Simulation summary

crystal  symmetry  system  theory  remark  result  expt.
ReMoO6  P4/mmm  -  LDA  -  single-crystal elastic constant C33 670.6 GPa; single-crystal elastic constant C44 67.91 GPa; Poisson's ratio from the Hill-averaged bulk and shear moduli 0.283; longitudinal acoustic velocity (polycrystalline average) 8.458 km s⁻¹; vt (polycrystal) 4.656 km s⁻¹; elastic Debye temperature θD 655.3 K  -
La₃N₃O₄Ti₂  I-4m2, No. 119  -  PET-OMat-S (machine-learned potential)  -  atomic volume 14 Å³ per atom  -
Co2ZrSi2  I4/mmm  -  PBEsol  -  near-Fermi-level density of states (DOS, window half-width ≈ 0.2 eV) 0.516 states/eV per atom  -
GdYBr6  -  sheet  PBE  -  valence band maximum below the vacuum level 7.5 eV  -
Cd2Hg2SeTe3  R3m  +1.5% biaxial strain in the (0001) plane, other dimensions held  PET-MAD-S 1.6+D3(BJ) (machine-learned potential)  -  ΔE vs. the undeformed cell 4.299 meV/atom; avg. in-plane stress (+ = tension) 1.331 GPa  -
HfNbP₂ (hafnium niobium phosphide)  P-6m2, No. 187  -  r²SCAN  -  theoretical bandgap energy 0.0 eV  -
sinoite (N₂OSi₂)  -  uniaxial ε_[010] = +2.4%, ε⊥ = 0  PBE  -  avg. NN distance rNN 1.681 Å; distance from nitrogen to the closest atom in its first coordination shell 1.739 Å; distance from N to its farthest first-shell neighbor 1.756 Å  -
IrS₂ (iridium sulfide)  Pnnm, No. 58  -  MACE-MPA-0 (machine-learned potential)  -  atomic volume 17 Å³ per atom  IrS2 (Pnma): volume 16.54 Å³/atom (diffraction)
cubic perovskite F₃NiRb  -  fixed KNiF₃ cell  PBE  -  avg. NN distance rNN 2.197 Å; average nearest-neighbor distance at the 12-coordinate Rb site 2.870 Å  -
hexagonal CdTe  -  -  r²SCAN  -  average electron effective mass 0.09 mₑ  CdTe (cubic, F-43m): electron mass 0.096 m_e
fcc K  -  -  PBE+D3(BJ)  -  B0 4 GPa  K (bcc, Im-3m): bulk modulus 3.2 GPa (298 K)
ZrTi₃NbN₅ (zirconium titanium niobium nitride)  I4mm, No. 107  -  PET-OMat-S (machine-learned potential)  -  B0 267 GPa  -
TiZrSe₄ (titanium zirconium selenide)  P-3m1, No. 164  -  rev-vdW-DF2  -  near-Fermi-level density of states (DOS, window half-width ≈ 0.4 eV) 0.270 states/eV per atom  -
HfSSe  P3m1  -  LDA  without LO-TO splitting  highest-frequency Γ mode without LO–TO splitting 306 cm⁻¹  -
As₂Cu₂O₇  C2, No. 5  -  SevenNet-l3i5 (machine-learned potential)  not the ground state  atomic volume 13 Å³ per atom  As2Cu2O7 (C2/c): volume 12.40 Å³/atom (293 K, diffraction)
VFeNi₆ intermetallic  Cmmm, No. 65  -  PBEsol  -  atomic volume 11 Å³ per atom  -
Cl₃NbO  P4₂/mnm, No. 136  under biaxial strain of -3.6% in the (001) plane, other dimensions fixed  rev-vdW-DF2  -  ΔE vs. the undeformed cell 8.592 meV/atom; avg. in-plane stress (+ = tension) -1.621 GPa  -
Li2FeAs2O7  P-1  -  r²SCAN  -  magnetic moment per atom 0.3 μB/atom  -
SSe₃W₂  P3m1, No. 156  -  HSE03  -  theoretical bandgap energy 1.2 eV  -
Cu3PS4  Pc  -  PBE  -  near-Fermi-level density of states (DOS, window half-width ≈ 0.4 eV) 0.488 states/eV per atom  -
As₄In₅P  Cm, No. 8  biaxially strained by -3% in the (001) plane  HSEsol  -  theoretical smallest direct gap 0.513 eV  -
Y2TaNbO8  P2  -  HSE06@PBE  -  theoretical bandgap energy 5.6 eV  -
MgSiO3  R32  -  PBEsol+D3  -  average electron effective mass 0.36 mₑ  -
Bi2Sb2Se3Te3  Cm  -  RPBE+D3  doubtful: it includes the strain energy of another functional's geometry  formation energy from the elements -0.2 eV atom⁻¹  -
MnFe₅Co intermetallic  Cm, No. 8  biaxially strained by +0.5% in the (100) plane  MEAM (force field)  -  atomic volume 12 Å³ per atom  -
SSeZr  P3m1, No. 156  -1.2% uniaxial deformation along [11-20]  optB88-vdW  -  atomic volume 24 Å³ per atom  -
SSeZn₂  P3m1, No. 156  biaxially strained by +1.5% in the (0001) plane  PBEsol  -  atomic volume 21 Å³ per atom  -
α-HgS  -  -  r²SCAN  -  mass per unit volume 7.602 g/cm3; avg. NN distance rNN 2.380 Å; lattice parameter c 9.647 Å  density 8.1 g/cm³ (trigonal, red, 293 K), a = 4.15, c = 9.5 Å (cinnabar)
Mg2ZnO3  P-3m1  -2.4% biaxial strain in the (0001) plane, other dimensions held  PET-OMat-S (machine-learned potential)  -  ΔE vs. the undeformed cell 14.52 meV/atom; avg. in-plane stress (+ = tension) -10.41 GPa  -
VMo₂Si₆ (vanadium molybdenum silicide)  Fmmm, No. 69  under biaxial strain of +3% in the (100) plane, other dimensions fixed  MACE-MPA-0 (machine-learned potential)  -  ΔE vs. the undeformed cell 40.88 meV/atom; avg. in-plane stress (+ = tension) 15.12 GPa  -
ZrTiO₄ (zirconium titanium oxide)  Pmn2₁, No. 31  biaxially strained by +1% in the (001) plane  PBE  -  ΔE vs. the undeformed cell 1.059 meV/atom; avg. in-plane stress (+ = tension) 0.888 GPa  -
CuGaW₂O₈ (copper gallium tungsten oxide)  P2, No. 3  biaxially strained by -1.5% in the (001) plane  PBE  -  atomic volume 11 Å³ per atom  -